First-principles data

orthorhombic GeTcO₄ in Cmcm, orthorhombic was studied in r2SCAN, where its total magnetic moment per atom equals 0.0 μB per atom.
orthorhombic SmTbMn₂O₆ in Pmc2₁, orthorhombic was studied in r2SCAN+U+rVV10, where its cell volume per atom equals 12 Å³ per atom.
triclinic PNH₂Br₃ in P1̄, triclinic was studied in r2SCAN, of the electrons alone, where its index of refraction (n) equals 2.009 and its birefringence δ equals 0.266.
NiFe2F6 in Cmmm was studied in r2SCAN+U, where its cell volume per atom equals 12 Å³ per atom.
Within r2SCAN+rVV10, double perovskite Sr₂CuTeO₆ is found to have a density of 6.19 g/cm3, an energy above the convex hull of competing phases of -18 meV/atom and an atomization energy per atom of 4.86 eV/atom.
Within r2SCAN, orthorhombic CsSrCl₃ in Imma, orthorhombic is found to have a total magnetic moment per atom of 0.0 μB per atom.
triclinic Mn₂(SO₄)₃ in P1̄, triclinic was studied in r2SCAN, where its cell volume per atom equals 13 Å³ per atom.
Within r2SCAN, RbCuO in I4/mmm is found to have a density of 4.19 g/cm3, an energy above the convex hull of competing phases of -56 meV/atom and an atomization energy per atom of 3.55 eV/atom.
orthorhombic Li₂PtO₂ in Immm, orthorhombic was studied in HSE06, where its formation energy equals -1.4 eV/atom.
Within r2SCAN, RbYbBr3 in Pnma is found to have a cell volume per atom of 35 Å³ per atom.
Within r2SCANh, chalcopyrite AgInS₂ is found to have a cell volume per atom of 25 Å³ per atom. Measurements on it find a volume of 24.16 Å³/atom (diffraction).
monoclinic CaTiO₃ in P2₁/c, monoclinic was studied in r2SCAN, where its cell volume per atom equals 13 Å³ per atom. Measurements on CaTiO3 (Pnma) find a volume of 11.17 Å³/atom (diffraction).
Within r2SCAN+rVV10, monoclinic MnWO₄ in P2/c, monoclinic is found to have a cell volume per atom of 11 Å³ per atom. In the lab, MnWO4 (P2/c) shows a volume of 11.53 Å³/atom (diffraction).
δ-V2O5 in C2/c was studied in r2SCAN, where its calculated Eg equals 2.1 eV. Experimentally, V2O5 (Pmmn) has a band gap of 2.23 eV.
Within r2SCAN, tetragonal InSb in P4/mmm, tetragonal is found to have a total magnetic moment per atom of 0.0 μB per atom.
tetragonal Fe₄F₁₃ in P4/mmm, tetragonal was studied in r2SCAN+U, where its formation energy equals -2.5 eV/atom.
Within HSE06, Ba2La2Cu2HgSiO10 in Fmm2 is found to have a calculated Eg of 2.1 eV.
monoclinic NaCo₄O₅ in Pm, monoclinic was studied in r2SCAN+U, where its cell volume per atom equals 10 Å³ per atom.
rhombohedral Cu₃ZnS₈ in R3̄, rhombohedral was studied in r2SCAN+rVV10, where its formation energy equals -0.3 eV/atom.
orthorhombic PtGa₂MoO₆ in Cmmm, orthorhombic (double counting: following, kelvin: 600) was studied in PBEsol+DMFT at 600 K, where its relative DMFT spectral weight of the magnetic ions at the poorer gap edge (taken as 0 for no gap or a gap set by a wide band) equals 0.0 %.
Within r2SCAN+rVV10, InIr2NbS6 in R3 is found to have a cell volume per atom of 22 Å³ per atom.
CrSnO(BO3) in Pnma was studied in r2SCAN, where its formation energy equals -2.2 eV/atom.
monoclinic Na₂RuTaO₆ in P2₁/c, monoclinic was studied in HSE06, where its Heyd–Scuseria–Ernzerhof (HSE06) energy gap Eg equals 1.36 eV.
trigonal CsSb in P3₁21, trigonal was studied in HSEsol, where its calculated minimum direct band gap equals 1.63 eV, its density equals 4.37 g/cm3 and its energy above the convex hull of competing phases equals 54 meV/atom. In the lab, CsSb (P212121) shows a band gap of 0.8 eV and a density of 4.58 g/cm³ (X-ray).
tetragonal AuInSe₂ in P4̄2₁m, tetragonal was studied in r2SCAN+rVV10, where its cell volume per atom equals 27 Å³ per atom.
cubic NaIrAl₂ in Fm3̄m, cubic was studied in r2SCAN, where its formation energy equals -0.4 eV/atom.
monoclinic NaCrBr₃ in C2/c, monoclinic was studied in r2SCAN+rVV10, where its density equals 4.19 g/cm3, its energy above the convex hull of competing phases equals 49 meV/atom and its atomization energy per atom equals 3.13 eV/atom.
Within a test of r2SCAN+rVV10's magnetic order (no splitting calculated), monoclinic Ru₂ClF₅ in C2, monoclinic is found to have a mean altermagnetic spin-splitting energy calculated with the HSE06 hybrid functional of 0.000 eV.
tetragonal Sc₂Rh₅CuB₂ in I4/mmm, tetragonal was studied in r2SCAN, where its density equals 8.46 g/cm3, its energy above the convex hull of competing phases equals 17 meV/atom, its atomization energy per atom equals 5.87 eV/atom and its density of states at the Fermi level equals 0.12 per eV per atom.
Within PBE, orthorhombic UIrS₃ in Pnma, orthorhombic is found to have a formation energy of -0.9 eV/atom.
Within r2SCAN+rVV10, Li3Ti3Cl14 in P1 is found to have a density of 2.32 g/cm3, an energy above the convex hull of competing phases of 31 meV/atom and an atomization energy per atom of 3.85 eV/atom.
tetragonal LaMn₂AsF₄ in I4̄m2, tetragonal was studied in r2SCAN+U, where its maximum atomic magnetic moment μ_max equals 4.37 μ_B, its saturation magnetization equals 0.00 T and its ferromagnetic stabilization energy relative to the lowest competing magnetic order equals -60 meV per magnetic atom.